crystal & space group & case & theory & remark & result & observed \\
\hline
SrScCu10 & P6/mmm & uniaxial [0001] strain of -3% & PBE & - & unit-cell parameter a 5.134 Å; lattice parameter c 7.956 Å; density ρ 7.024 g/cc; average nearest-neighbor distance ⟨d_NN⟩ 2.547 Å; shortest bond length from Sr to its first coordination sphere 2.964 Å; maximum first-shell bond length around strontium 3.269 Å & - \\
RbLi6BiO6 & R-3m & - & PBE & - & volume 11.2 Å^3/atom & - \\
Sn & Pm-3m & - & vdW-DF2 & - & volume 34.5 Å^3/atom & Sn (I41/amd): volume 27.06 Å³/atom (298 K, diffraction) \\
ordered In0.5Ga0.5P0.75Sb0.25 & Amm2 & - & PET-OMAD-S (machine-learned potential) & - & bulk modulus 62 GPa & - \\
L10 NiPt & P4/mmm & - & AM05 & doubtful & magnetic moment per atom 0.42 μ_B/atom & NiPt (disordered, Fm-3m): saturation moment per atom 0.25 μB (disordered, vibrating sample magnetometer) \\
L21 MnNi2Al & - & - & PBEsol & - & DOS near E_F (about ±0.2 eV) 0.660 states/eV per atom; avg. Fermi velocity v_F 4.311 10⁵ m/s; spin polarization near E_F -33.29 %; largest local magnetic moment (spin contribution) 3.190 Bohr magnetons & - \\
PbHgSeTe & R3m & - & PBEsol & - & volume 27.8 Å^3/atom & - \\
Ti7CN6 & R-3m & - & r2SCAN & - & DOS near E_F (about ±0.4 eV) 0.382 states/eV per atom & - \\
VW & Cmmm & +2% (001) biaxial strain & PBEsol & - & maximum first-shell bond length around tungsten 2.738 Å; out-of-plane strain normal to (001) -1.950 % & - \\
NbWVSi6 & I4mm & - & PET-OMat-S (machine-learned potential) & - & minimum optical phonon frequency ω_min at the Γ point (imaginary modes negative) 118.9 1/cm & - \\
K2ZnZrSe4 & F-43m & - & SevenNet-0 (machine-learned potential) & - & bulk modulus 69 GPa & - \\
KHfPBr2 & P-6m2 & - & r2SCAN & - & c33 73.69 GPa; c44 19.62 GPa; ν (Hill average) 0.396 & - \\
MnVO2S2 & Pm & external pressure of 4 GPa & PBEsol & - & magnetic moment per atom 0.38 μ_B/atom & - \\
V3B4 & Immm & +2% (010) biaxial strain & r2SCAN & - & volume 8.7 Å^3/atom & unstrained V3B4 (Immm): volume 8.52 Å³/atom (diffraction) \\
RuCoPt2Si8 & P2/m & external pressure of 2.5 GPa & r2SCAN & - & computed energy gap 0.00 eV & - \\
WReO6 & P4/mmm & - & PET-OMAD-S (machine-learned potential) & without LO-TO splitting & highest phonon wavenumber at q = 0 (without LO–TO splitting) 982 1/cm & - \\